PET-OMat-S (machine-learned potential) gives rhombohedral TiSn₃S₄Te₄ (R3m) ((0001) in-plane biaxial strain of -0.8%) a mean atomic volume of 28.6 Å^3/atom.

SCAN predicts that cubic InS (F4̄3m) (remark: doubtful: it includes the strain energy of another functional's geometry) has a relative energy vs. the Pnnm polymorph of 383.4 meV per atom.

GGA-PBEsol gives rhombohedral Mg₅S₂Se₂Te (R3m) a ΔHf of -1.19 eV per atom.

GGA-PBEsol gives cubic Li₂MgPb (Fm3̄m) a mean atomic volume of 19.1 Å^3/atom. As measured, it has a volume of 19.49 Å³/atom (diffraction).

GGA-PBEsol gives monoclinic HfTiO₄ (P2₁/m) a mean distance d_avg of the 4 nearest atoms from the Ti site of 1.948 Å.

GGA-PBEsol gives trigonal InGaAs₂ (P3m1) (remark: without LO-TO splitting) a maximum zone-center phonon frequency (no LO-TO splitting) of 249 cm-1.

DFT-LDA predicts that an atomically thin sheet of GeSe has a lowest ω_opt(Γ) (< 0 if imaginary) of 71.30 cm-1.

r²SCAN gives AgO (P42/mmc) (+1.6% biaxial strain in the (001) plane) a lowest ω_opt(Γ) (< 0 if imaginary) of 118.5 cm-1.

DFT-LDA gives trigonal GaAlNAs (P3m1) a density of states within about 0.2 eV of the Fermi energy of 0.149 states/eV per atom.

GGA-PBE predicts that trigonal Ti₃Mo₃Al₂C₄ (P3m1) has a density of states within about 0.4 eV of the Fermi energy of 0.433 states/eV per atom.

GGA-PBE predicts that monoclinic PdPtSi₂ (P2₁/m) has a density of 9.750 g cm⁻³, a mean nearest-neighbor separation of 2.445 Å, a cell parameter a of 5.622 Å, a lattice constant b of 3.576 Å, a length of lattice vector c of 6.060 Å and a conventional-cell β of 90.16 degrees.

GGA-PBE predicts that orthorhombic TiSiO₄ (Pmma) (remark: doubtful) has a hole eff. mass (directional harmonic avg.) of 1.335 m₀.

GGA-PBE gives an atomically thin sheet of CaH₂O₂ an electron affinity χ of 1.21 eV.

DFT-LDA gives trigonal PbMgSeTe (P3m1) a hole eff. mass (directional harmonic avg.) of 0.496 m₀.

GGA-PBEsol gives orthorhombic PtSn₄ (Ccce) a cell parameter a of 6.421 Å, a lattice constant b of 11.41 Å, a length of lattice vector c of 6.379 Å, a density of 9.524 g cm⁻³ and a mean nearest-neighbor separation of 2.787 Å. Measurements on it find a = 6.404, b = 11.309, c = 6.365 Å (single crystal, 100 K, single-crystal X-ray diffraction, on the paper's own axes).

DFT-LDA predicts that tetragonal MgZnCl₄ (P4̄m2) has a mean atomic volume of 22.0 Å^3/atom.

vdW-DF-C09 predicts that B2 RhIn has a mean atomic volume of 16.5 Å^3/atom. Experimentally, it has a volume of 16.32 Å³/atom (diffraction).

HSE gives CrSi2 (P6422) a calculated bandgap of 1.39 eV. In experiments on CrSi2 (P6422), the band gap is 0.3 eV (approximate value).

MACE-MPA-0 (machine-learned potential) gives beta-Ga₂O₃ (C2/m) ((010) in-plane biaxial strain of +1.5%) an energy difference ΔE with respect to the unstrained lattice of 4.562 meV per atom and a direction-averaged in-plane stress σip (positive for tension) of 4.381 GPa.

GGA-PBEsol gives CoPt (Pm-3m) (at 6 GPa) a cell parameter a of 2.945 Å, a density of 16.52 g cm⁻³, a mean nearest-neighbor separation of 2.550 Å and a mean distance d_avg of the 8 nearest atoms from the Pt site of 2.550 Å. In the lab, CoPt (phase not stated) at ambient pressure shows a density of 15.7 g/cm³ (X-ray density).

GGA-PBEsol predicts that an atomically thin sheet of TeMoO₆ (remark: doubtful) has an electron affinity χ of 7.80 eV.

DFT-LDA gives an atomically thin sheet of ZrI₂ an E_vac − E_VBM of 4.29 eV.

GGA-PBE gives rhombohedral SnSi₄C₅ (R3m) (under +2.25% shear between [11̄00] and [0001]) an effective mass of electrons of 0.39 m₀.

GGA-PBE gives trigonal Mn₃Co₆Ga₂Sn (P3̄m1) (at the lattice parameters of Mn₃Co₆Ga₂Ge) a density of states within about 0.4 eV of the Fermi energy of 0.475 states/eV per atom and a highest spin moment of any atom of 3.052 μ_B.

WC gives HfSiO4 (Cmmm) a hole eff. mass (directional harmonic avg.) of 1.672 m₀.

PET-MAD-S 1.6 (machine-learned potential) gives tetragonal Cu₂FCl (P4/mmm) a lowest ω_opt(Γ) (< 0 if imaginary) of -86.42 cm-1.

GGA-PBE predicts that tetragonal Ga₃N₂Bi (I4̄m2) has a ΔHf of -0.05 eV per atom.

GGA-PBEsol predicts that monoclinic PbHg₅S₂Se₄ (Cm) has a mean distance d_avg of the 4 nearest atoms from the Hg site of 2.636 Å.

GGA-PBEsol predicts that hexagonal ZrMoN₂ (P6̄m2) (under 7.5 GPa) has a density of states within about 0.2 eV of the Fermi energy of 0.532 states/eV per atom and an average vF of 2.725 10⁵ m/s.

WC gives trigonal GeMo₃C₃Sn (P3m1) (remark: doubtful: it includes the strain energy of another functional's geometry) a ΔHf of 0.58 eV per atom.

PBE+U predicts that trigonal LiYMn₃O₈ (P3m1) has a highest spin moment of any atom of 3.130 μ_B.

GFN1-xTB (tight binding) predicts that Ga3AlO6 (Cm) (+3% biaxial strain in the (001) plane, other dimensions held) has an energy difference ΔE with respect to the unstrained lattice of 17.02 meV per atom and a direction-averaged in-plane stress σip (positive for tension) of 7.712 GPa.